PBE gives α-lithium aluminium oxide (-1.2% isotropic strain within the (0001) plane) a volume per atom of 8.1 Å³/atom. In the lab, unstrained LiAlO2 (P41212) shows a volume of 10.43 Å³/atom (345 K, diffraction).

r2SCAN predicts that ordered In0.125Ga0.375Al0.5N [Cm, no. 8] (+0.5% uniaxial deformation along [001]) has a first-shell N bond distance (max.) of 2.130 angstrom and an average Poisson strain of -0.126 %.

PBEsol predicts that ordered Sc0.75Ga0.25N [P4/mmm, no. 123] (lattice fixed to that of Sc3InN4) has a GH of 123.2 GPa, a VRH Young's modulus of 293.1 GPa, an elastic stiffness constant C11 of 358.7 GPa, an elastic stiffness constant C12 of 26.19 GPa and an elastic stiffness constant C13 of 101.0 GPa.

LDA predicts that an ultrathin sheet of SnHgSe2 has an electron effective mass of 0.31 mₑ.

mBJ predicts that HfSiC2 [R3m, no. 160] (+2.25% isotropic strain within the (0001) plane) has a theoretical bandgap energy of 2.04 eV.

PET-OMat-S (machine-learned potential) gives MgAl3B8 [Fmmm, no. 69] a volume per atom of 8.7 Å³/atom.

MACE-MPA-0 (machine-learned potential) predicts that Li2NiW2O8 [P-1] (-1% biaxial strain in the (010) plane) has a volume per atom of 10.9 Å³/atom. In experiments on unstrained Li2NiW2O8 (P-1), the volume is 10.34 Å³/atom (diffraction).

LDA gives Sc2InGaSe6 [P-6m2] a formation energy of -0.94 eV atom⁻¹.

PBE gives Ta4InTe4Se4 [F-43m, no. 216] (remark: doubtful) a N(E) within ~0.4 eV of EF of 0.427 states/eV per atom.

PBEsol predicts that Pb4GeSeTe4 [R3m, no. 160] has a theoretical minimum direct band gap of 0.481 eV.

r2SCAN gives W2MoCrN4 [P3m1] a formation energy of -0.39 eV atom⁻¹.

GFN1-xTB (tight binding) predicts that NbW6 [Fmmm] (-1% uniaxial strain along [100]) has a total energy per atom referenced to zero strain of 1.217 meV atom⁻¹ and an applied uniaxial stress (σ > 0 for tension) of -2.500 GPa.

rVV10 predicts that ordered W0.25Mo0.75Se0.5Te1.5 [P3m1, no. 156] has an a-axis length of 3.535 angstrom, a lattice parameter c of 27.97 angstrom, a ρ of 7.654 g/cm^3, an average nearest-neighbour interatomic distance of 2.705 angstrom, a smallest first-neighbour distance of tungsten of 2.606 angstrom and a first-shell W bond distance (max.) of 2.765 angstrom.

PBE predicts that SnSi3O8 [C2/m] (-1% biaxial strain in the (010) plane) has an electron effective mass of 0.36 mₑ.

PBE gives ordered PbHf0.5Ti0.5O3 [Pmm2, no. 25] (+0.8% isotropic strain within the (001) plane) a total energy per atom referenced to zero strain of 0.953 meV atom⁻¹ and a mean in-plane normal stress in the tension-positive convention of 1.442 GPa.

r2SCAN gives PtNiSi2 [Pmc2_1, no. 26] (-3.6% uniaxial deformation along [010]) a N(E) within ~0.2 eV of EF of 0.198 states/eV per atom.